Mg2PBr (R3m, #160), (11-20) facet, 8.5 Å thick layer by SCAN -> calculated lowest direct bandgap 1.625 eV
KCsH2F4 (I422, #97), neutral Cs_K center, biaxially strained by -1.5% in the (001) plane, cell of 32 atoms by PBEsol -> average outward movement of the atoms coordinating the defect site 0.186 Å, largest displacement magnitude among host-lattice atoms 0.215 Å
RbPb2AsBr2 (P-6m2), (11-20) surface, 8.6 Å film by HSEsol -> calculated bandgap energy 1.2 eV
CuBiSCl2 (Cmcm) by r2SCAN+D3(BJ) -> calculated widest gap in the density of states around E_F 0.804 eV, calculated electronic gap between occupied and empty levels 0.804 eV; vs lab value: band gap 1.25 eV (orthorhombic Cmcm, powder, UV-vis-NIR diffuse reflectance)
Zn3SSe2 (Cmc2_1, #36), (100) facet, 17.6 Å thick layer by LDA (remark: doubtful: it includes the strain energy of another functional's geometry) -> surface energy σ 0.5 J/m2
TiHfGe2Si2 (C2, #5) by PBEsol -> a-axis lattice constant 4.995 Å, lattice constant b 8.541 Å, unit-cell parameter c 5.066 Å, density 7.550 g/cm³, average nearest-neighbor distance ⟨d_NN⟩ 2.621 Å, angle β between the conventional lattice vectors a and c 119.5 degrees
In2Zn3S6 (P3m1, #156) by HSE06 -> calculated widest gap in the density of states around E_F 0.825 eV, calculated electronic gap between occupied and empty levels 0.825 eV; vs lab value: band gap 2.74 eV (powder, diffuse reflectance)
NbIr3 (Pm-3m) by PBE -> density of states within about 0.2 eV of the Fermi energy 0.402 states/eV per atom, Fermi velocity averaged over the Fermi surface 6.017 10⁵ m/s
ordered AlSe0.75S0.25 (P3m1, #156), Pb_Al center (site 2 of 4), biaxial ε_∥ = +3% on (0001), doping level 1/16 by r2SCAN+D3(BJ) (remark: doubtful: it includes the strain energy of another functional's geometry) -> substitutional energy 2.1 eV
dhcp aluminium (P6_3/mmc, #194), (0001) facet, 7.1 Å thick layer by PET-OMAD-S (machine-learned potential) -> surface energy σ 1.0 J/m2; vs lab value: Al (fcc, Fm-3m): mean surface energy 1.14 J/m²
Co3Cu3S4Se2 (P3m1, #156) by PBE -> a-axis lattice constant 3.677 Å, unit-cell parameter c 17.32 Å
Pb4TeSe3 (Pm-3m) by LAK -> ΔE_f -0.6 eV/atom